r2SCAN+D3(BJ)-ATM run on C₅H₆N₂O₄ (P1̄), at 1.5 GPa (remark: doubtful) finished: electron effective mass = 2.67 electron masses
HSE06 hybrid DFT run on Mg₃Pb₃Se₅Te (P3m1) finished: electron effective mass = 0.75 electron masses
PET-OMat-S (machine-learned potential) run on Cr₃Co (Pm3̄n) finished: lowest optical phonon at the zone centre (negative if imaginary) = 164.6 cm⁻¹
SCAN run on Sc₄PdNi₃ (R3̄m) finished: density of states within about 0.2 eV of the Fermi level = 0.654 states/eV per atom
DFT (PBEsol) run on NaCuMnSe₂ (Cm), -1.6% biaxial strain in the (001) plane (remark: doubtful) finished: electron effective mass = 0.21 electron masses
MS-PBEl run on Pb₄HgO₅ (I4/m) finished: calculated smallest direct gap = 1.011 eV
HISS run on Nb₂Ti₃V₄ (P3̄m1), +1% biaxial strain in the (0001) plane finished: volume = 15.7 Å³ per atom
DFT-LDA run on RuNi2Al3 (P-3m1), -0.75% biaxial strain in the (11-20) plane finished: density of states within about 0.2 eV of the Fermi level = 0.498 states/eV per atom
DFT (PBEsol) run on L12 TiCo3 (Pm-3m), -3% biaxial strain in the (110) plane finished: volume = 10.7 Å³ per atom; vs measured: unstrained TiCo3 (Pm-3m): volume 11.38 Å³/atom (diffraction)
r2SCAN meta-GGA run on In₄ZrTe₄ (P1̄) finished: volume = 32.7 Å³ per atom
PET-MAD-S 1.6 (machine-learned potential) run on Sr₂CoNbO₆ (Fm3̄m) finished: longitudinal speed of sound in a polycrystal = 7.436 km/s, transverse speed of sound in a polycrystal = 4.389 km/s, elastic Debye temperature = 638.1 K
AM05 run on RuAl2 (I4/mmm), -0.75% biaxial strain in the (100) plane finished: energy relative to the unstrained cell = 1.666 meV/atom, mean in-plane stress, positive in tension = -2.577 GPa